Calculated properties

1. CoO2 (C2/m): r²SCAN+U volume 10.5 Å³/atom; vs experimental value: CoO2 (Cm): volume 10.12 Å³/atom (diffraction)
2. GaCoMg(0 3 1) (Imma): r²SCAN work function 3.98 eV
3. TiW7 (P4/mmm): the RPA on the bulk modulus (on r²SCAN's orbitals) bulk modulus by the RPA 288.5 GPa
4. TiVC (I-42d): r²SCAN density 5.11 g/cm³, energy above competing phases 69 meV/atom, cohesive energy 6.28 eV/atom, states at Fermi level 0.44 per eV per atom